Calculated properties

When DyCu2Al (P63/mmc) is calculated with DFT-r2SCAN, the electrical resistivity due to phonon scattering at room temperature in the direction of highest conductivity (r²SCAN plus any spin-orbit coupling correction) is 17.71 uOhm cm.
We ran DFT-r2SCAN on the (001) surface of Sm5Ir2Bi (I4/mcm, tetragonal) and found that its surface energy σ is 0.66 J/m^2.
When beta-HfMo2O8 is calculated with DFT-r2SCAN, the net spin moment is 0.00 μ_B/atom.
We ran r²SCAN, from the optical spectrum on V5GaC2 (Immm, orthorhombic) and found that its free-carrier plasma frequency ω_p is 3.24 eV.
We ran PBE0 on CaLu2O4 (Cmcm, orthorhombic) and found that its net spin moment is 0.00 μ_B/atom.
We ran DFT-r2SCAN on Ti2CdC MAX phase and found that its G is 70 GPa and its Young's modulus is 178 GPa.
We ran AMSET without the carriers' screening of phonons (r²SCAN's bands fitted to HSE06's, with spin-orbit coupling) on MgSiAsP (I212121, orthorhombic) and found that its electron mobility at 600 K (AMSET) is 106 cm² V⁻¹ s⁻¹, its maximum n-type power factor at 600 K (AMSET) is 16.8 μW/(cm K²), its AMSET thermopower at n = 10¹⁹ cm⁻³ and T = 600 K is -266 μV/K, its maximum figure of merit zT under electron doping at 600 K using an assumed lattice thermal conductivity is 0.46, its μ_e (AMSET, 600 K, second-best axis) is 106 cm² V⁻¹ s⁻¹ and its electron POP scattering rate at 600 K (undoped crystal) is 43.1 per ps.
We ran HSE06 with independent particles, at long wavelengths on B3 MgSe (wavelength: 193) and found that its HSE06 independent-particle refractive index in the long-wavelength limit is 2.06 and its HSE06 independent-particle birefringence in the long-wavelength limit is 0.000. In experiments on MgSe (rock salt, Fm-3m), the refractive index is 2.44 (at 589 nm).
We ran the Bethe-Salpeter equation for an X-ray absorption spectrum (on r²SCAN's bands) on Ba5OS4 (I4, tetragonal) and found that its Bethe–Salpeter O 1s photoabsorption cross section at the lowest-energy peak is 1.92 Mb.
We ran r²SCAN+U+rVV10 on MoO(PO4) (P4/n, tetragonal) and found that its calculated smallest direct band-gap energy E_g,dir is 2.24 eV and its bandgap calculated with spin–orbit coupling (SOC) is 2.03 eV.
When the (103) surface of Sr3Nb2O7 (I4/mmm, tetragonal) is calculated with DFT-r2SCAN, the WF is 2.78 eV.
We ran HSE06, on the structure from r²SCAN on Ti2SnO6 (P42/mnm) and found that its electronic contribution to the relative permittivity at the HSE06 level is 5.22.
We ran DFT-r2SCAN on chalcopyrite LiGaTe2 and found that its density ρ is 4.59 g/cc, its decomposition energy (negative if stable) is -30 meV atom⁻¹ and its energy of cohesion is 2.98 eV atom⁻¹.
When ordered Zr0.75Ti0.25N (R-3m, rhombohedral) is calculated with DFT-r2SCAN, the electrical resistivity due to phonon scattering at room temperature in the direction of highest conductivity, calculated with r²SCAN is 20.57 uOhm cm.
We ran DFT-HSE06 on Lu4Al2O9 (P21/c) and found that its E_form is -3.49 eV atom⁻¹.
We ran DFT-r2SCAN on Sc3IrAg2 (Cmmm, orthorhombic) and found that its E_form is -0.57 eV atom⁻¹.
When the (10-10) surface of MnAl2Si (P63/mmc, hexagonal) is calculated with DFT-r2SCAN, the surface energy σ is 1.46 J/m^2.
When heterosite FePO4 is calculated with r²SCAN+U, the V/N is 11.5 Å^3/atom. In the lab, it shows a volume of 11.32 Å³/atom (diffraction).
When ZrGeO4 (I41/a, tetragonal) is calculated with r²SCAN+rVV10, the bulk modulus is 234 GPa. In the lab, it shows a bulk modulus of 238 GPa (high-pressure angle-dispersive powder X-ray diffraction).
When Cd2Sn3O8 (C2/m, monoclinic) is calculated with DFT-HSE06, the calculated smallest direct band-gap energy E_g,dir is 2.91 eV.
When the (100) surface of Ba2Ta5O9 (P4/mmm, tetragonal) is calculated with DFT-r2SCAN, the surface energy σ is 1.43 J/m^2.
When HfFe6Ga6 (Immm) is calculated with DFT-r2SCAN, the V/N is 13.8 Å^3/atom.
When the (011) surface of Ti5P3 (Pnma, orthorhombic) is calculated with DFT-r2SCAN, the surface energy σ is 1.62 J/m^2.
When Ba2Zn (I4/mmm) is calculated with vdW-DF-cx, the E_form is -0.16 eV atom⁻¹.